When cubic Ba₄Al₆O₁₃ in I-43m, cubic is calculated with r2SCAN, the cell volume per atom is 17.6 Å^3/atom.
When monoclinic CsAl₃Sb₂Te₂ in C2/c, monoclinic is calculated with r²SCAN+rVV10, the cell volume per atom is 34.4 Å^3/atom.
We ran r²SCAN+rVV10 on orthorhombic Pb₃Ti₂O₇ in Pmm2, orthorhombic and found that its cell volume per atom is 14.0 Å^3/atom.
We ran HSE06 on triclinic Tl₂Sr₁₂Zn₂₅O₃₉ in P1, triclinic (no spin) and found that its cell volume per atom is 12.6 Å^3/atom.
When AlGeSe in P-3m1 is calculated with r²SCAN+rVV10, the cell volume per atom is 24.1 Å^3/atom.
We ran r2SCAN on hexagonal Ta₁₈N₁₇ in P-6m2, hexagonal and found that its cell volume per atom is 11.1 Å^3/atom.
When triclinic CuWO₄ is calculated with r²SCAN+U, the cell volume per atom is 11.1 Å^3/atom. In the lab, it shows a volume of 11.10 Å³/atom (diffraction).
We ran r²SCAN+rVV10 on GaCl2 in Pnna and found that its cell volume per atom is 26.3 Å^3/atom. Experiment gives GaCl2 (Pnna) a volume of 27.92 Å³/atom (diffraction).
We ran r2SCAN on rhombohedral Nb₁₅VMn₁₅Be in R3m, rhombohedral and found that its cell volume per atom is 14.0 Å^3/atom.
We ran r²SCAN+U on triclinic Mg₄W₃O₁₄ in P-1, triclinic and found that its cell volume per atom is 11.2 Å^3/atom.
We ran r²SCAN+rVV10 on orthorhombic K₂PdTe₂ in Immm, orthorhombic and found that its cell volume per atom is 32.0 Å^3/atom.
We ran r2SCAN on trigonal Ca₄Al₂Sb₂Se₃ in P-3m1, trigonal and found that its cell volume per atom is 27.2 Å^3/atom.